Calculated properties

## orthorhombic KSrPS4 in Pnma, #62
hybrid DFT (HSE06) results
theoretical band-gap energy: 3.7 eV
expt.: band gap 3.92 eV (orthorhombic, TlEuPS4 type, powder, 300 K, UV-vis diffuse reflectance)

## hexagonal HfOsGe in P-62m, #189, (11-21) slab
DFT (r2SCAN) results
specific surface energy: 1.8 J/m^2

## orthorhombic GdScO3
harmonic phonons (r2SCAN, with PBEsol's Born charges) results
softest optical mode frequency at the Γ point (r2SCAN, negative for an unstable mode): 84 cm⁻¹
r2SCAN maximum zone-center phonon frequency without the nonanalytic correction: 664 cm⁻¹
softest cell-doubling zone-boundary phonon in r2SCAN (imaginary frequencies given as negative): 52 cm⁻¹
largest imaginary phonon frequency (r2SCAN, given as negative, 0 if none): 0 cm⁻¹
highest r2SCAN phonon frequency: 664 cm⁻¹
average phonon frequency ⟨ω⟩ calculated with r2SCAN: 325 cm⁻¹
expt.: highest zone-centre phonon 669 cm⁻¹ (single crystal, polarized Raman scattering at room temperature)

## monoclinic CoAsP in P21/c, #14
DFT (r2SCAN) results
cell volume per atom: 14 Å³/atom

## Ca2Zn7Al in P-4m2, (110) surface
DFT (r2SCAN) results
specific surface energy: 1.0 J/m^2

## cubic HgTe in F-43m, #216
r2SCAN+rVV10 results
compression modulus: 43 GPa
expt.: bulk modulus 42.3 GPa

## antipovite (Cu5O2(PO4)2)
r2SCAN+U results
theoretical min. direct gap: 2.00 eV

## hexagonal Zr2PbC in P63/mmc, #194
DFT (PBEsol) results
rigidity modulus: 77 GPa
modulus of elasticity in tension: 193 GPa

## monoclinic ZrSi2O6 in C2/c, #15
DFT (r2SCAN) results
crystal density: 3.50 g/cm3
energy relative to the most stable decomposition products: 58 meV atom⁻¹
cohesive energy Ec: 6.79 eV atom⁻¹

## orthorhombic K2Se3 in Cmc21, #36, (221) slab
DFT (r2SCAN) results
specific surface energy: 0.2 J/m^2

## cubic Sc4Pd7Ge6 in Im-3m, #229
DFT (r2SCAN) results
formation enthalpy: -0.8 eV atom⁻¹

## tetragonal CaCoB in P4/nmm, #129
r2SCAN+rVV10 results
cell volume per atom: 17 Å³/atom

## orthorhombic SrPdIn3 in Pnma, #62
DFT (r2SCAN) results
net magnetization: 0.0 μB per atom

## (N2H6)(AsF3)F2 in Pnn2, (010) surface
DFT (r2SCAN) results
specific surface energy: 0.1 J/m^2

## orthorhombic NaRhPb2 in Cmcm, #63, (010) slab
DFT (r2SCAN) results
work function Φ: 3.1 eV

## orthorhombic BaVOF4 in Fdd2, #43
r2SCAN+U results
remark: the magnetic order is undecided
maximum magnetic moment on an individual atom: 0.73 μ_B
μ0M: 0.12 T
lowest energy among non-FM spin configurations, referenced to FM: 0.0 meV per magnetic atom